First-principles data

SrAl2TiO6 [R32] by SevenNet-0+D3(BJ) (machine-learned potential) => ΔE_f -2.94 eV/atom
BeSc2P2S [P-6m2], at a pressure of 1.5 GPa by PBE0 => calculated electronic band gap 1.78 eV
HfZrW2Mo2 [Imm2], at a pressure of 6 GPa by PBEsol => V/N 17.4 Å3/atom
LaY3O6 [Cm], +0.8% uniaxial deformation along [001] by PBEsol (remark: doubtful) => m_h* (harmonic average over directions) 1.051 m₀
BeBrCl [Ima2], +2% uniaxial strain along [001] by PBE+D3(BJ) => E_strained − E_unstrained 0.220 meV per atom, σ (uniaxial, tension positive) 0.190 GPa
Pb [I41/amd] by PBE => mean density of states in a window of roughly ±0.2 eV centred on E_F 0.634 states/eV per atom, average electron speed at the Fermi level 11.63 10⁵ m/s
InN [F-43m] by rSCAN (remark: without LO-TO splitting) => highest Γ-point phonon frequency 457 1/cm [expt.: InN (F-43m): highest zone-centre phonon 457 cm⁻¹ (film, Raman scattering)]
1T-TiSe2 [P-3m1], biaxially strained by -0.8% in the (0001) plane by LDA => lowest zone-center optical phonon frequency (negative if imaginary) 143.2 1/cm
AgCu3O2 [Cmce], biaxially strained by +1% in the (001) plane by r²SCAN => longest center-to-vertex distance in the O coordination polyhedron 1.826 angstrom, strain perpendicular to the (001) plane -2.017 %
Mn5SbO12 [C2/m] by LDA+U => magnetic moment 0.89 μ_B/atom
TiAlAs2 [P-4m2] by PBE => V/N 24.3 Å3/atom
BaFe2TiO6 [R3] by revPBE (remark: doubtful: it includes the strain energy of another functional's geometry) => ΔE_f -1.86 eV/atom
Sr2HfTiO6 [I4/m], +2% biaxial strain in the (110) plane by MACE-MPA-0 (machine-learned potential) => V/N 13.4 Å3/atom
ordered Sn0.5Ge0.5S [Cm] by LDA (remark: without LO-TO splitting) => highest Γ-point phonon frequency 239 1/cm
GdCuInO4 [I4mm], at 6 GPa by PBEsol => magnetic moment 1.00 μ_B/atom
MoSSe, sheet by GFN1-xTB (tight binding) => average electron effective mass 0.57 m₀
hexagonal-diamond Ge [P63/mmc], -0.75% biaxial strain in the (0001) plane by r²SCAN => V/N 22.6 Å3/atom [expt.: unstrained Ge (Fd-3m): volume 22.63 Å³/atom (298 K, diffraction)]
LiCaSb [P4/nmm], biaxially strained by +2% in the (001) plane by PBEsol (remark: without LO-TO splitting) => highest Γ-point phonon frequency 374 1/cm
Ta2Nb2CN3 [P4/mmm], at a pressure of 8 GPa by r²SCAN => cell length a 4.392 angstrom, length of lattice vector c 4.388 angstrom, theoretical density 11.81 g/cm^3, mean nearest-neighbour (NN) spacing 2.194 angstrom, shortest bond length from Ta to its first coordination sphere 2.194 angstrom, longest center-to-vertex distance in the Ta coordination polyhedron 2.196 angstrom
Tl4Au6S5 [P31m] by HSE06 => calculated electronic band gap 1.33 eV
InPS4 [I-4], +2% biaxial strain in the (001) plane, other dimensions held by PBE => mean nearest-neighbour (NN) spacing 2.141 angstrom, shortest bond length from S to its first coordination sphere 2.063 angstrom, longest center-to-vertex distance in the S coordination polyhedron 2.063 angstrom
Heusler MnCo2Ge by PBEsol => cell length a 5.653 angstrom, theoretical density 9.024 g/cm^3, mean nearest-neighbour (NN) spacing 2.448 angstrom [expt.: a = 5.743 Å (L21, 298 K)]
Ca2TiNbO6 [P4/mmm] by PBE => theoretical density 4.248 g/cm^3, mean nearest-neighbour (NN) spacing 2.111 angstrom, cell length a 3.955 angstrom, length of lattice vector c 7.920 angstrom, avg. NN distance at the Ca site (12 neighbors) 2.802 angstrom
HfGe [Fm-3m] by optB86b-vdW => elastic stiffness constant C44 24.69 GPa, Poisson's ratio (Hill) 0.315, longitudinal sound velocity v_l (polycrystalline) 4.242 km/s, polycrystalline transverse sound velocity 2.206 km/s, Debye temperature derived from elastic moduli 271.3 K
LaCoO3 [Imma], no spin by PBEsol => density of states at the Fermi energy 0.300 states/eV per atom
SiC [Pmma] by GFN1-xTB (tight binding) (remark: doubtful: it relaxed to a cell whose proportions differ from the given one's by over 8%) => mean density of states in a window of roughly ±0.2 eV centred on E_F 0.166 states/eV per atom, average electron speed at the Fermi level 7.225 10⁵ m/s
CsSrCl3 [Cmcm], biaxially strained by +0.75% in the (100) plane by PBEsol => average electron effective mass 0.41 m₀
rutile-type TaO2 by PBEsol => cell length a 4.955 angstrom, length of lattice vector c 2.854 angstrom, theoretical density 10.09 g/cm^3, mean nearest-neighbour (NN) spacing 2.008 angstrom, shortest bond length from Ta to its first coordination sphere 2.008 angstrom, longest center-to-vertex distance in the Ta coordination polyhedron 2.067 angstrom [expt.: a = 4.709, c = 3.065 Å (tetragonal), density 10 g/cm³ (tetragonal, 298 K)]
Ta3W2Ru5 [P2/m] by WC => mean density of states in a window of roughly ±0.2 eV centred on E_F 0.627 states/eV per atom
PtNi3GeSi3 [Pm] by PBE => V/N 13.4 Å3/atom
ordered CdS0.5Se0.5 [P3m1] by PBEsol+D3(BJ) => calculated direct gap E_g,dir 0.686 eV
C15 Laves phase TaV2 by r²SCAN => ΔE_f -0.12 eV/atom